Computed values

When AgSbO3 (space group R-3c) is calculated with r²SCAN, the bulk modulus B_0 is 179 GPa.
We ran r²SCAN on baddeleyite-type LuOF and found that its bulk modulus B_0 is 142 GPa.
We ran GGA-PBEsol on Mg2RhPt (space group Fm-3m) and found that its bulk modulus B_0 is 134 GPa.
We ran r²SCAN on NiGa (space group P213) and found that its bulk modulus B_0 is 165 GPa.
We ran r²SCAN on Ir2Te3 (space group Pbcn) and found that its bulk modulus B_0 is 132 GPa.
When WBeB (space group P6_3/mmc) is calculated with GGA-PBEsol, the bulk modulus B_0 is 287 GPa.
We ran r2SCAN+rVV10 on Sr3H3I2Br (space group Cmme) and found that its bulk modulus B_0 is 22 GPa.
We ran r2SCAN+rVV10 on CaIn4I4Br2 (space group P4/mnc) and found that its bulk modulus B_0 is 18 GPa.
We ran r²SCAN on ordered K0.5Na0.5RhO2 (space group P2/m) and found that its bulk modulus B_0 is 132 GPa.
When AcBO3 (space group P2_1/m) is calculated with r²SCAN, the bulk modulus B_0 is 101 GPa.
When ScAlMoO6 (space group P321) is calculated with r2SCAN+U, the bulk modulus B_0 is 193 GPa.
When Tb2(AsO4)(PO4) (space group Pc) is calculated with r²SCAN, the bulk modulus B_0 is 131 GPa.
We ran r²SCAN on Ni7Ga5 (space group Immm) and found that its bulk modulus B_0 is 181 GPa.
When YNiSi3 (space group Cmmm) is calculated with r²SCAN, the bulk modulus B_0 is 128 GPa.
We ran r²SCAN on Ba2MgF6 (space group Cmce) and found that its bulk modulus B_0 is 69 GPa.
When Na2HgSn (space group P63/mmc) is calculated with r²SCAN, the bulk modulus B_0 is 27 GPa.
When IrGa2 (space group Cmcm) is calculated with r²SCAN, the bulk modulus B_0 is 180 GPa.
We ran r²SCAN on GdIr4B4 (space group P4_2/n) and found that its bulk modulus B_0 is 249 GPa.
We ran r²SCAN on full-Heusler YPd2Pb and found that its bulk modulus B_0 is 106 GPa.
We ran r²SCAN on HgZrO3 (space group R-3c) and found that its bulk modulus B_0 is 181 GPa.
We ran r²SCAN on β-VO(PO4) (space group Pnma) and found that its bulk modulus B_0 is 51 GPa.
We ran r²SCAN on SrH2 (space group Fm-3m) and found that its bulk modulus B_0 is 37 GPa. Measurements on SrH2 (P63/mmc) find a bulk modulus of 42.4 GPa (extrapolated to zero pressure from above about 7 GPa, at room temperature, by x-ray diffraction under compression, on a powder).
When rhabdophane-type NdPO4 is calculated with r²SCAN, the bulk modulus B_0 is 106 GPa. In the lab, NdPO4 (P21/c) shows a bulk modulus of 127 GPa (polycrystal).
When K2TiO2F2 (space group P2_1/m) is calculated with r2SCAN+rVV10, the bulk modulus B_0 is 69 GPa.
We ran r²SCAN on La5Cu4P4O4Cl2 (space group I4/mmm) and found that its bulk modulus B_0 is 87 GPa.
We ran r²SCAN on ErMoC2 (space group Pnma) and found that its bulk modulus B_0 is 214 GPa.
When NaSn2 (space group P6/mmm) is calculated with r²SCAN, the bulk modulus B_0 is 39 GPa.